Computed values

Nb4SiS4, sheet by DFT-PBEsol (remark: doubtful) → work function 5.42 eV
CrMnTe2 in Pnnm by DFT (LDA) → lattice constant a 5.904 Å, lattice constant b 6.667 Å, lattice constant c 3.846 Å, density 7.945 g/cm³, mean distance to the nearest neighbour 2.665 Å, shortest distance from Te to its first shell of neighbours 2.665 Å
HfSi in Cmmm, No. 65 by DFT-r2SCAN → formation energy -0.45 eV/atom; vs observed: HfSi (Pnma): formation enthalpy = -142.26 kJ/mol
W₃ReS₄Se₄ in P3m1, No. 156, (0001) in-plane biaxial strain of +2% by PBE+D3(BJ) → volume 18.9 Å³/atom
CaTiO3 in Pm-3m, on the lattice of PbTiO3 by DFT-r2SCAN (remark: doubtful) → hole mass (harmonic mean over directions) 1.216 m_e
MgFeO₂ in P4/mmm, No. 123 by SevenNet-l3i5 (machine-learned potential) (remark: without LO-TO splitting) → highest zone-center phonon frequency 535 cm-1
CoPd₄Al₂ in Pnma, No. 62 by DFT-PBE → volume 14.3 Å³/atom
ordered TiCoGe₀.₅Si₀.₅ in P-6, No. 174 by PET-OMat-S (machine-learned potential) → volume 13.4 Å³/atom
In3GaSe4 in P3m1, -2% uniaxial strain along [1-100] by PBE+D3(BJ) → volume 27.9 Å³/atom
InTe in C2/m by DFT (LDA) (remark: doubtful) → shear modulus (Hill average) 16.84 GPa, Young's modulus (Hill average) 42.50 GPa, Poisson's ratio (Hill average) 0.262
T′-Pr₂CuO₄ in I4/mmm, No. 139, (001) in-plane biaxial strain of -0.5% by DFT-PBE → volume 13.3 Å³/atom; vs observed: unstrained Pr2CuO4 (I4/mmm): volume = 13.69 Å³/atom (diffraction)
GeIn₂S₂Te₂ in R3m, No. 160 by MACE-MPA-0 (machine-learned potential) (remark: doubtful: it includes the strain energy of another functional's geometry) → formation energy -0.10 eV/atom
ScInSi₂O₇ in C2, No. 5, P = 12 GPa by DFT-PBEsol → hole mass (harmonic mean over directions) 2.018 m_e
RuPt in P4/mmm, +1.6% biaxial strain in the (001) plane, other dimensions held by DFT-r2SCAN → calculated band gap 0.00 eV
matlockite-type SrFBr by DFT-PBE → lattice constant a 4.232 Å, lattice constant c 7.595 Å, density 4.554 g/cm³, mean distance to the nearest neighbour 2.770 Å; vs observed: a = 4.218, c = 7.337 Å
β-InSe by PBE+D3 → lowest optical phonon at the zone centre (negative if imaginary) 19.37 cm⁻¹